rhombohedral CaFe2HfO6 [R32] (at a pressure of 6 GPa) was studied in PBE, where its density of states within about 0.2 eV of the Fermi level equals 0.580 states/eV per atom, its spin polarisation near the Fermi level equals -48.11 % and its largest spin moment on one atom equals 2.175 μB. trigonal TaPbCSn [P3m1] was studied in rev-vdW-DF2, where its density of states within about 0.2 eV of the Fermi level equals 0.928 states/eV per atom. rhombohedral PbSiCSn [R3m] was studied in optB86b-vdW, where its density of states within about 0.2 eV of the Fermi level equals 0.354 states/eV per atom and its mean Fermi velocity equals 8.155 10⁵ m/s. Within PBE, rhombohedral FeCoSi4 [R-3m] (under uniaxial strain of -2.4% in the [1-100] direction) is found to have a density of states within about 0.2 eV of the Fermi level of 0.594 states/eV per atom. Within PBE, hexagonal CoCu [P-6m2] is found to have a density of states within about 0.2 eV of the Fermi level of 0.980 states/eV per atom, a mean Fermi velocity of 3.198 10⁵ m/s, a spin polarisation near the Fermi level of -65.00 % and a largest spin moment on one atom of 1.603 μB. Within PBE, orthorhombic LiCaAlP2 [Pmmm] (biaxially strained by -2.25% in the (001) plane, cell otherwise fixed) is found to have a density of states within about 0.2 eV of the Fermi level of 0.497 states/eV per atom and a mean in-plane stress, positive in tension of -2.286 GPa. rhombohedral V2Re3CoGa2 [R3m] (keeping the V2Mn3CoGa2 lattice) was studied in PBE, where its density of states within about 0.2 eV of the Fermi level equals 0.571 states/eV per atom. monoclinic RuNiGe2 [P21] ((010) in-plane biaxial strain of +3%) was studied in PBE (remark: doubtful), where its density of states within about 0.2 eV of the Fermi level equals 0.230 states/eV per atom. cubic Co2RuSi [Fm-3m] (keeping the Co2FeSi lattice) was studied in TPSS, where its density of states within about 0.2 eV of the Fermi level equals 0.934 states/eV per atom, its mean Fermi velocity equals 3.101 10⁵ m/s, its spin polarisation near the Fermi level equals -44.88 % and its largest spin moment on one atom equals 1.411 μB. Within PBE+D3(BJ), orthorhombic CuSn3O4 [Pmm2] (keeping the CdSn3O4 lattice) is found to have a density of states within about 0.2 eV of the Fermi level of 0.269 states/eV per atom. Within TPSS, γ-titanium monohydride [P42/mmc] is found to have a density of states within about 0.2 eV of the Fermi level of 0.535 states/eV per atom and a mean Fermi velocity of 2.629 10⁵ m/s. tetragonal CsCuVN2 [P-4m2] (keeping the RbCuVN2 lattice) was studied in LDA, where its density of states within about 0.2 eV of the Fermi level equals 0.489 states/eV per atom and its spin polarisation near the Fermi level equals -1.14 %. Within AM05, tetragonal SnSi2 [I4/mmm] (biaxially strained by -2.25% in the (110) plane, cell otherwise fixed) is found to have a density of states within about 0.2 eV of the Fermi level of 0.450 states/eV per atom and a mean Fermi velocity of 13.02 10⁵ m/s. D022 tantalum trialuminide [I4/mmm] was studied in LDA, where its density of states within about 0.2 eV of the Fermi level equals 0.148 states/eV per atom. In the lab, BaMnGe (P4/nmm) shows an ordered moment of 3.7 μB (for Mn, by neutron diffraction). Within PBE, tetragonal BaMnGe [P4/nmm] is found to have a density of states within about 0.2 eV of the Fermi level of 0.509 states/eV per atom and a largest spin moment on one atom of 3.412 μB. Within LDA, orthorhombic Mn3FeNi4 [Cmmm] is found to have a density of states within about 0.2 eV of the Fermi level of 0.920 states/eV per atom, a spin polarisation near the Fermi level of -55.08 % and a largest spin moment on one atom of 3.354 μB.